With MACE-MPA-0 (machine-learned potential), we obtain for BaO6V4 (No. 123) an elastic constant C44 of 59.40 GPa, a Poisson's ratio (Hill average) of 0.268, a longitudinal speed of sound in a polycrystal of 5.876 km/s, a transverse speed of sound in a polycrystal of 3.306 km/s and an elastic Debye temperature of 469.0 K. Calculations on Ga7AlTe3Se5 (P3m1) (-0.75% biaxial strain in the (0001) plane) with r2SCAN+D3(BJ) yield a mean electron mass of 0.54 electron masses. With HSE06, we obtain for Al3B4Ca2GaO14 (No. 146) a calculated band gap of 6.36 eV. With v2-sregTM, we obtain for Mo3NbSe6Te2 (No. 156) (+0.8% biaxial strain in the (0001) plane) (remark: doubtful: the average over energy may be far from the value at the Fermi level itself, and can even change the other way) a density of states within about 0.4 eV of the Fermi level of 0.252 states/eV per atom. Calculations on Li2YScTe4 (Imma) with WC (remark: doubtful: it includes the strain energy of another functional's geometry) yield an energy of formation of -1.25 eV per atom. With HSE06, we obtain for Cd3Hg2S3Te2 (I-4m2) (+2.4% uniaxial strain along [001]) a lattice constant a of 4.333 Å, a lattice constant c of 31.39 Å, a density of 6.142 g/cm³, a mean distance to the nearest neighbour of 2.637 Å, a shortest distance from Te to its first shell of neighbours of 2.803 Å and a longest distance from Te to its first shell of neighbours of 2.808 Å. With PBEsol, we obtain for Nb15V (No. 65) a volume of 17.2 Å³ per atom. With HSEsol, we obtain for C18H12N2S2 (No. 2) (at 4 GPa) (remark: doubtful: the result may owe much to the strain of another method's geometry) a calculated band gap of 0.00 eV. Calculations on AsFeO6Sr2 (No. 87) (spins alternating (101) planes) with r²SCAN yield a largest spin moment on one atom of 4.039 μB and a median energy of the optical transitions of 7.138 eV. With PET-OMat-S (machine-learned potential), we obtain for AlPt2Ti (No. 123) an energy of formation of -0.96 eV per atom. With WC, we obtain for Al2O6W (No. 162) an energy of formation of -2.69 eV per atom. Calculations on Ca2La2Pd2CuAg (Cm) (at 1 GPa) with r²SCAN yield a volume of 24.9 Å³ per atom. Calculations on CrNaSe2 (No. 164) (at 4.5 GPa) with DSH yield a calculated band gap of 1.89 eV. Calculations on NbW3S7Se (P3m1) (at 4 GPa) with rev-vdW-DF2 yield a lattice constant a of 3.184 Å, a lattice constant c of 23.80 Å, a density of 7.534 g/cm³, a mean distance to the nearest neighbour of 2.428 Å, a shortest distance from Nb to its first shell of neighbours of 2.428 Å and a longest distance from Nb to its first shell of neighbours of 2.565 Å. With AM05, we obtain for Pt2P (P4/mmm) a density of states within about 0.4 eV of the Fermi level of 0.386 states/eV per atom. Calculations on Ge3Sn4C3 (R3m) with r²SCAN yield an energy of formation of 0.65 eV per atom. Calculations on Ni3Sn (P63/mmc) (-2% uniaxial strain along [0001]) with MACE-MPA-0 (machine-learned potential) yield a volume of 12.8 Å³ per atom. Measurements on unstrained Ni3Sn (P63/mmc) find a volume of 12.89 Å³/atom (diffraction). With HSE06, we obtain for Ba3V2O8 (R-3m) a calculated band gap of 5.46 eV. When Ba3V2O8 (R-3m) is measured, the band gap is 3.57 eV (powder, UV-vis diffuse reflectance). With PBEsol, we obtain for MgPb3Se4 (No. 139) a volume of 26.7 Å³ per atom. Calculations on C40 CrSi2 (+1% uniaxial strain along [0001]) with PBEsol yield an energy relative to the unstrained cell of 1.330 meV/atom and a uniaxial stress, positive in tension of 3.733 GPa. With PBEsol, we obtain for Pt2NiSi3 (R3m) a density of states within about 0.2 eV of the Fermi level of 0.394 states/eV per atom. Calculations on TiW3 (Immm) with r²SCAN yield a density of states within about 0.2 eV of the Fermi level of 0.727 states/eV per atom and a mean Fermi velocity of 4.434 10⁵ m/s. Calculations on AlGaIn6N8 (No. 156) (-1.2% biaxial strain in the (0001) plane) with PBEsol yield a calculated smallest direct gap of 0.313 eV. Calculations on Fe4NiPt4 (No. 139) with PBEsol yield a net moment of 1.48 μB per atom. Calculations on Ca2Nb2O7 (No. 12) (+2% biaxial strain in the (001) plane) with PBEsol (remark: doubtful) yield a mean electron mass of 2.11 electron masses. Calculations on AlB3N3P (No. 38) with vdW-DF3-opt2 yield an energy of formation of -0.47 eV per atom. Calculations on MoPd8 (No. 139) (+1.5% biaxial strain in the (001) plane) with optB88-vdW (remark: doubtful: the average over energy may be far from the value at the Fermi level itself, and can even change the other way) yield a density of states within about 0.2 eV of the Fermi level of 0.884 states/eV per atom. Calculations on S8TaW3 (No. 187) with HSE06+D3(BJ) yield a calculated band gap of 0.00 eV. Calculations on MoO6RbTe (No. 163) with HSE06 yield a calculated band gap of 0.00 eV. Calculations on HgSe7TeZn7 (No. 156) with PET-OMat-S (machine-learned potential) (remark: without LO-TO splitting) yield a top optical phonon of 223 cm⁻¹. Calculations on Bi2Ca2S7 (No. 74) with GAM yield a volume of 26.4 Å³ per atom. Calculations on KO6PbZr2 (No. 15) with PBEsol yield a volume of 17.6 Å³ per atom.